First-principles data

When an O dopant on a B site in orthorhombic FeNiB [Pnma, No. 62] (1-in-8 replacement) is calculated with DFT-r2SCAN, the density of states N(E) averaged over approximately EF ± 0.4 eV is 0.479 states/eV per atom, the electron spin polarization in an energy window around EF is -37.83 %, the net magnetic moment of the simulation cell (spin only) is 23.87 Bohr magnetons and the maximum atom-resolved spin moment is 2.859 Bohr magnetons.

We ran RS-DDH on a Se dopant on a Cl site in monoclinic SrH4O2Cl2 [C2/c, No. 15] (1-in-8 replacement) and found that its calculated HOMO-LUMO gap is 3.505 eV, its net magnetic moment of the simulation cell (spin only) is 1 Bohr magnetons and its maximum atom-resolved spin moment is 0.460 Bohr magnetons.

When the (001) surface plane of monoclinic La2CrO6 [C2/c, No. 15] (8.0 Å thick) is calculated with DFT-HSE06, the calculated band-gap energy is 3.63 eV. When bulk La2CrO6 (C2/c) is measured, the band gap is 2.39 eV (powder, diffuse reflectance absorption edge).

When a Li dopant on a Pt site in L1₂-ordered Pt3Ag (1-in-24 replacement) is calculated with DFT-r2SCAN, the lattice constant a is 3.962 Å, the ⟨dNN⟩ (dopant site, 12-fold coordination) is 2.776 Å and the relative change in volume per atom is -0.412 %.

When V3CrMoAl [I4/mmm] is calculated with DFT-PBEsol, the longitudinal wave velocity of the polycrystalline aggregate is 6.633 km/s, the S-wave velocity of the polycrystalline material is 3.345 km/s and the Debye temperature from elastic constants is 470.4 K.

When a Ca dopant on a Ba site (9-fold site) in tetragonal Ba4Zr3O10 [I4/mmm, No. 139] (1-in-8 replacement) is calculated with HISS, the calculated widest band gap in the vicinity of the Fermi level is 5.531 eV and the calculated HOMO-LUMO gap is 5.531 eV.

We ran PBE0-1/3 on cubic MgZn3S4 [P-43m, No. 215] and found that its calculated widest band gap in the vicinity of the Fermi level is 4.876 eV and its calculated HOMO-LUMO gap is 4.876 eV. As measured, Zn0.75Mg0.25S (alloy, P63mc) has a band gap of 3.95 eV (film, 300 K, optical transmission).

We ran r2SCAN+SOC on the (10-10) surface plane of trigonal CaLa2Te3 [P-3m1, No. 164] (15.5 Å thick) and found that its work function φ is 3.23 eV.

When the (100) surface plane of orthorhombic BaYb2NiO5 [Immm, No. 71] (5.5 Å thick) is calculated with DFT-PBEsol (remark: doubtful: the cells may be in different spin or electronic states, so their differences needn't come from the stated change), the surface energy γ is 1.47 J/m².

When the (11-20) surface plane of trigonal Cd3ZnS2Te2 [P3m1, No. 156] (8.5 Å thick) is calculated with DFT-HSE06, the calculated direct gap Eg,dir is 2.426 eV.

We ran PET-MAD-S 1.6 (machine-learned potential) on tetragonal CsRb2In9 [I-4m2, No. 119] and found that its elastic constant C44 is 14.14 GPa, its maximum phonon frequency at Γ (simulation cell) is 197.4 1/cm, its excess enthalpy over a mechanical mixture of I-4m2 CsIn3 and I-4m2 RbIn3 is 3.585 meV/atom, its Hill-averaged Poisson ratio is 0.291, its longitudinal wave velocity of the polycrystalline aggregate is 2.837 km/s and its S-wave velocity of the polycrystalline material is 1.541 km/s.

We ran DFT-HSE06 on monoclinic Fe5O8 [C2/m, No. 12] and found that its net magnetization is 1.38 μB per atom.